Computed values

Compound  Symmetry  System  Method  Result  lab value
GaAlN2  P3m1  -  PBEsol  elastic constant C13 98.34 GPa; elastic constant C33 381.1 GPa; elastic constant C44 96.97 GPa; ν (Hill average) 0.260; Vickers hardness (empirical model) 16.93 GPa; isotropic aggregate VP 8.545 km/s  -
CdZn2SSe2  I-4m2  -  PBEsol  elastic constant C13 54.82 GPa; elastic constant C33 86.06 GPa; elastic constant C44 31.49 GPa; ν (Hill average) 0.336; isotropic aggregate VP 4.305 km/s; shear sound speed (polycrystalline) 2.142 km/s  -
stishovite (SiO2)  P42/mnm  -  LDA  elastic constant C13 192.4 GPa; elastic constant C33 743.0 GPa; elastic constant C44 252.4 GPa; ν (Hill average) 0.215; isotropic aggregate VP 11.87 km/s; shear sound speed (polycrystalline) 7.151 km/s  C13 204 GPa (stishovite, Brillouin scattering), C33 776 GPa (stishovite (rutile structure), 298 K), C44 252 GPa (stishovite (rutile structure), 298 K), Poisson's ratio 0.217 (stishovite, 298 K, isotropic aggregate average from single-crystal elastic constants), longitudinal speed of sound 11.92 km/s (stishovite, 300 K), transverse speed of sound 7.17 km/s (at room temperature, by ultrasonic measurement, on a sintered polycrystal)
trigonal C1 Hf1 N1 Zr1  P3m1, trigonal  -  PBEsol  elastic constant C13 108.0 GPa; elastic constant C33 546.6 GPa; elastic constant C44 126.5 GPa; directionally averaged bare plasma frequency 4.440 eV; unscreened plasma energy in the basal plane 3.702 eV; c-axis unscreened plasma energy 5.632 eV  -
YGaN2  P-4m2  -  PBEsol  elastic constant C13 119.0 GPa; elastic constant C33 171.3 GPa; elastic constant C44 26.54 GPa; ν (Hill average) 0.390; isotropic aggregate VP 5.796 km/s; shear sound speed (polycrystalline) 2.466 km/s  -
rhombohedral Be1 Hg1 S2  R3m, rhombohedral  -  PBEsol  elastic constant C13 52.96 GPa; elastic constant C33 169.9 GPa; elastic constant C44 29.91 GPa; ν (Hill average) 0.320; isotropic aggregate VP 4.290 km/s; shear sound speed (polycrystalline) 2.208 km/s  -
trigonal C2 Si1 W1  P3m1, trigonal  -  PBEsol  elastic constant C13 130.4 GPa; elastic constant C33 495.2 GPa; elastic constant C44 72.59 GPa; directionally averaged bare plasma frequency 3.825 eV; unscreened plasma energy in the basal plane 3.762 eV; c-axis unscreened plasma energy 3.946 eV  -
NbRuRhCu  P4mm  -  PBEsol  elastic constant C13 166.9 GPa; elastic constant C33 414.8 GPa; elastic constant C44 95.97 GPa; directionally averaged bare plasma frequency 4.018 eV; unscreened plasma energy in the basal plane 4.314 eV; c-axis unscreened plasma energy 3.349 eV  -
hcp Mg  P63/mmc  -  PBEsol  elastic constant C13 23.26 GPa; elastic constant C33 69.74 GPa; elastic constant C44 19.80 GPa; ν (Hill average) 0.281; isotropic aggregate VP 5.969 km/s; shear sound speed (polycrystalline) 3.293 km/s  C13 21.57 GPa (hcp, single crystal, 298 K, adiabatic), C33 61.7 GPa (experimental value quoted from the AIP Handbook), C44 16.67 GPa (hexagonal close-packed, single crystal, shear modulus in slip system, equal to 1/s44), Poisson's ratio 0.28 (hcp, 298 K), longitudinal speed of sound 5790 m/s (ultrasonic), transverse speed of sound 3090 m/s
NbRu2Al  P4/mmm  -  PBEsol  elastic constant C13 155.0 GPa; elastic constant C33 428.2 GPa; elastic constant C44 108.3 GPa; ν (Hill average) 0.287; isotropic aggregate VP 6.551 km/s; shear sound speed (polycrystalline) 3.579 km/s  -
rhombohedral Ca2 N1  R-3m, rhombohedral  -  PBE  elastic constant C13 5.77 GPa; elastic constant C33 53.34 GPa; elastic constant C44 3.42 GPa; ν (Hill average) 0.309  -
tetragonal Al1 Pt2 Ta1  P4/mmm, tetragonal  -  PBEsol  elastic constant C13 220.5 GPa; elastic constant C33 273.7 GPa; elastic constant C44 131.5 GPa; directionally averaged bare plasma frequency 5.828 eV; unscreened plasma energy in the basal plane 5.983 eV; c-axis unscreened plasma energy 5.505 eV  -
trigonal Be1 S3 Zn2  P3m1, trigonal  -  PBEsol  elastic constant C13 48.51 GPa; elastic constant C33 167.6 GPa; elastic constant C44 35.77 GPa; ν (Hill average) 0.293; isotropic aggregate VP 6.068 km/s; shear sound speed (polycrystalline) 3.282 km/s  -
TiTaC2  P4/mmm  -  PBEsol  elastic constant C13 111.2 GPa; elastic constant C33 718.6 GPa; elastic constant C44 196.1 GPa; ν (Hill average) 0.203; isotropic aggregate VP 7.829 km/s; shear sound speed (polycrystalline) 4.780 km/s  -
tetragonal Ir1 Ru1  P4/mmm, tetragonal  -  PBEsol  elastic constant C13 245.2 GPa; elastic constant C33 617.2 GPa; elastic constant C44 293.2 GPa; ν (Hill average) 0.229; isotropic aggregate VP 6.272 km/s; shear sound speed (polycrystalline) 3.718 km/s  -
AlZrC2  R-3m  -  PBEsol  elastic constant C13 129.5 GPa; elastic constant C33 311.7 GPa; elastic constant C44 52.07 GPa; directionally averaged bare plasma frequency 5.608 eV; unscreened plasma energy in the basal plane 5.800 eV; c-axis unscreened plasma energy 5.204 eV  -
trigonal Be1 S2 Zn1  P3m1, trigonal  uniaxial strain ε = -1% along [0001]  PBEsol  elastic constant C13 49.25 GPa; elastic constant C33 196.2 GPa; elastic constant C44 38.03 GPa; energy difference ΔE with respect to the unstrained lattice 0.990 meV per atom; σ (uniaxial, tension positive) -1.713 GPa; ν (Hill average) 0.285  -
trigonal Mg1 Se2 Zn1  P3m1, trigonal  under biaxial strain of -1.5% in the (0001) plane  PBEsol  elastic constant C13 39.95 GPa; elastic constant C33 105.8 GPa; elastic constant C44 13.93 GPa; energy difference ΔE with respect to the unstrained lattice 3.892 meV per atom; ν (Hill average) 0.357; isotropic aggregate VP 4.420 km/s  -
tetragonal Cu1 Ru1 Ti2  P4/mmm, tetragonal  -  PBEsol  elastic constant C13 145.2 GPa; elastic constant C33 218.1 GPa; elastic constant C44 70.30 GPa; directionally averaged bare plasma frequency 4.305 eV; unscreened plasma energy in the basal plane 4.172 eV; c-axis unscreened plasma energy 4.558 eV  -
tetragonal B1 Ga1 P2  P-4m2, tetragonal  -  optB88-vdW  elastic constant C13 64.45 GPa; elastic constant C33 216.5 GPa; elastic constant C44 96.74 GPa; ν (Hill average) 0.199; Vickers hardness (empirical model) 12.36 GPa; isotropic aggregate VP 7.657 km/s  -
wurtzite BeO  P63mc  -  PBEsol  elastic constant C13 89.39 GPa; elastic constant C33 474.2 GPa; elastic constant C44 136.9 GPa; ν (Hill average) 0.213; isotropic aggregate VP 11.84 km/s; shear sound speed (polycrystalline) 7.149 km/s  C13 88.4 GPa (bromellite, single crystal), C33 491.6 GPa (bromellite, single crystal), C44 147.7 GPa (wurtzite, single crystal, 298 K, adiabatic), Poisson's ratio 0.26 (ceramic, 99.5% BeO), longitudinal speed of sound 12.4 km/s, transverse speed of sound 7.41 km/s (298 K)
rhombohedral In1 N4 Sc1 Y2  R-3m, rhombohedral  -  PBEsol  elastic constant C13 94.97 GPa; elastic constant C33 340.1 GPa; elastic constant C44 94.31 GPa; ν (Hill average) 0.250; isotropic aggregate VP 7.215 km/s; shear sound speed (polycrystalline) 4.167 km/s  -
AuPd2In  P3m1  -  PBEsol  elastic constant C13 129.0 GPa; elastic constant C33 243.6 GPa; elastic constant C44 42.37 GPa; directionally averaged bare plasma frequency 5.482 eV; unscreened plasma energy in the basal plane 5.563 eV; c-axis unscreened plasma energy 5.316 eV  -
rhombohedral N2 Si1 Ti1  R-3m, rhombohedral  -  PBEsol  elastic constant C13 101.4 GPa; elastic constant C33 615.5 GPa; elastic constant C44 233.4 GPa; ν (Hill average) 0.164; isotropic aggregate VP 11.02 km/s; shear sound speed (polycrystalline) 6.983 km/s  -
tetragonal C2 Nb1 Ta1  P4/mmm, tetragonal  -  r2SCAN  elastic constant C13 163.5 GPa; elastic constant C33 660.0 GPa; elastic constant C44 176.6 GPa; ν (Hill average) 0.240; isotropic aggregate VP 7.359 km/s; shear sound speed (polycrystalline) 4.303 km/s  -
tetragonal C4 Si3 Ti1  P-4m2, tetragonal  -  GFN1-xTB (tight binding)  elastic constant C13 133.3 GPa; elastic constant C33 259.0 GPa; elastic constant C44 83.75 GPa; ν (Hill average) 0.299; isotropic aggregate VP 9.513 km/s; shear sound speed (polycrystalline) 5.092 km/s  -
tetragonal Ag1 Cu2 Ni1  P4/mmm, tetragonal  -  PBEsol  elastic constant C13 151.8 GPa; elastic constant C33 195.1 GPa; elastic constant C44 89.49 GPa; directionally averaged bare plasma frequency 5.926 eV; unscreened plasma energy in the basal plane 5.793 eV; c-axis unscreened plasma energy 6.182 eV  -
chalcopyrite-type LiPN2  -  -  PBEsol  elastic constant C13 117.0 GPa; elastic constant C33 204.7 GPa; elastic constant C44 154.1 GPa; ν (Hill average) 0.211; isotropic aggregate VP 9.570 km/s; shear sound speed (polycrystalline) 5.794 km/s  -
Mo2CSi  P-6m2  -  PBEsol  elastic constant C13 188.5 GPa; elastic constant C33 537.5 GPa; elastic constant C44 211.6 GPa; directionally averaged bare plasma frequency 3.995 eV; unscreened plasma energy in the basal plane 3.624 eV; c-axis unscreened plasma energy 4.649 eV  -
AlZrCSi  P4/mmm  -  PBEsol  elastic constant C13 44.00 GPa; elastic constant C33 178.7 GPa; elastic constant C44 1.25 GPa; ν (Hill average) 0.401  -
L10 PtZn  -  -  PBEsol  elastic constant C13 174.1 GPa; elastic constant C33 241.8 GPa; elastic constant C44 90.48 GPa; ν (Hill average) 0.338; isotropic aggregate VP 4.431 km/s; shear sound speed (polycrystalline) 2.193 km/s  -